DFT results

Within SG4, Sn2GeSi(100) (space group Ama2, #40) (8.5 Å film, hydrogen-capped) is found to have an ionisation energy of 4.38 eV.
YInO3 (space group P63cm) was studied in DFT (PBEsol), where its lattice parameter along the a axis equals 6.270 angstrom and its cell length c equals 12.22 angstrom. In experiments on it, a = 6.273, c = 12.256 Å (powder X-ray diffraction).
Within HSE06 hybrid DFT, KRb3Ge2I8 (space group Amm2, #38) is found to have a theoretical density of 3.811 g/cc, an average distance from each atom to its closest neighbor of 3.156 angstrom, a lattice parameter along the a axis of 8.304 angstrom, a length of lattice vector b of 8.303 angstrom, a cell length c of 18.40 angstrom and an average distance from Rb to its 9 nearest neighbors of 3.997 angstrom.
Within SevenNet-l3i5 (machine-learned potential), Zn2Hg2S3Se (space group Pm) is found to have a formation enthalpy of -0.45 eV per atom.
YS2 (space group P-1, #2) was studied in HSE06 hybrid DFT, where its atomic volume equals 22.8 Å³ per atom.
CrIr (space group P4/mmm, #123) was studied in PET-OMat-S (machine-learned potential), where its atomic volume equals 13.1 Å³ per atom.
Within r2SCAN meta-GGA, In2GaAl2As5(100) (space group C2, #5) (9.2 Å film) is found to have an ionisation energy of 4.77 eV.
Ba2Pt5Ga4 (space group Fmmm, #69) was studied in r2SCAN meta-GGA, where its lattice parameter along the a axis equals 5.764 angstrom, its length of lattice vector b equals 10.27 angstrom and its cell length c equals 15.34 angstrom.
Within r2SCAN meta-GGA, a neutral Mg vacancy in Mg3Ag3Sn (space group P63/m) (28-atom cell, from the pure elements) is found to have a ΔE_f of 0.68 eV.
A neutral chromium antisite on the titanium site (Cr_Ti) (site 1 of 2) in Ti3CrN4 (space group Pmmm, #47) (32-atom cell) was studied in PBEsol+DMFT, where its largest long-lived d-shell local moment in the paramagnetic state equals 2.192 Bohr magnetons and its largest instantaneous d-electron local moment equals 2.634 Bohr magnetons.
Within HSE06 hybrid DFT, Be2ZnCdSTe3 (space group C2) is found to have an excess enthalpy over a mechanical mixture of Pmm2 Be2Cd2STe3 and Pmm2 Be2Zn2STe3 of 5.299 meV atom⁻¹.
ZrNiSi (space group I4/mmm) was studied in DFT (PBEsol), where its formation enthalpy equals -0.90 eV per atom.